DFT results

rhombohedral AlInPAs (R3m), (11-20) face, 8.1 Å slab by GGA-PBE => theoretical lowest direct bandgap 1.693 eV
rhombohedral aluminum(III) oxide (R3m), (11-20) face, 7.5 Å slab by r²SCAN => theoretical lowest direct bandgap 4.113 eV [measured: bulk Al2O3 (α, R-3c): band gap 8.8 eV (300 K)]
trigonal AlInSb2 (P3m1), (11-20) face, 6.7 Å slab by PBE0@PBE => theoretical lowest direct bandgap 2.193 eV
monoclinic Bi2Ba2O2Se3 (C2/m), (010) face, 8.3 Å slab by GGA-PBEsol => theoretical lowest direct bandgap 1.533 eV
zinc-blende cadmium(II) telluride, (110) face, 11.5 Å slab by GGA-PBEsol => theoretical lowest direct bandgap 1.300 eV [measured: bulk CdTe (F-43m): band gap 1.47 eV (direct)]
monoclinic BiSb3Se4Te2 (Pm) by HSE06@PBE => theoretical lowest direct bandgap 0.858 eV
6R-PbI2 (R-3m), sheet, 1 layer by PBE+D3(BJ) => theoretical lowest direct bandgap 2.927 eV [measured: PbI2 (P63mc): optical gap 2.58 eV (nanostructure, 3 layers, 3 nm, 4 K, exciton photoluminescence peak wavelength)]
trigonal Ga3As2Sb (P3m1), (11-20) face, 8.3 Å slab by LAK => theoretical lowest direct bandgap 1.483 eV
trigonal AlGaScN3 (P3m1), (11-20) face, 4.8 Å slab by HSE03 => theoretical lowest direct bandgap 2.305 eV
rhombohedral dibismuth triselenide (R-3m), atomically thin sheet, 1 ML by r2SCAN+D3(BJ) => theoretical lowest direct bandgap 1.545 eV [measured: Bi2Se3 (tetradymite-type, 6 quintuple layers, R-3m): optical gap 0.5 eV (few layers, film, 6 layers, optical absorption)]
tetragonal Mg3F2Br4 (I4/mmm), (100) face, 15.7 Å slab by GGA-PBE => theoretical lowest direct bandgap 3.479 eV
trigonal platinum disulphide (P-3m1) by r²SCAN (remark: doubtful: the gap is so narrow that the bands may be crossed or inverted) => theoretical lowest direct bandgap 0.837 eV
CaLiAs (P-62m), (10-10) surface, 18.6 Å film by HSE06@PBE => theoretical lowest direct bandgap 1.455 eV
β-trisilicon tetranitride (P63/m), (0001) face, 7.3 Å slab by GGA-PBEsol => theoretical lowest direct bandgap 1.861 eV [measured: bulk Si3N4 (γ, spinel, Fd-3m): band gap 5.05 eV (direct)]
cubic caesium hexafluoroaluminate, (110) face, 6.5 Å slab by DFT-LDA => theoretical lowest direct bandgap 4.710 eV
YLuO3 (P63/mmc), (11-20) surface, 5.5 Å film by AM05 => theoretical lowest direct bandgap 2.612 eV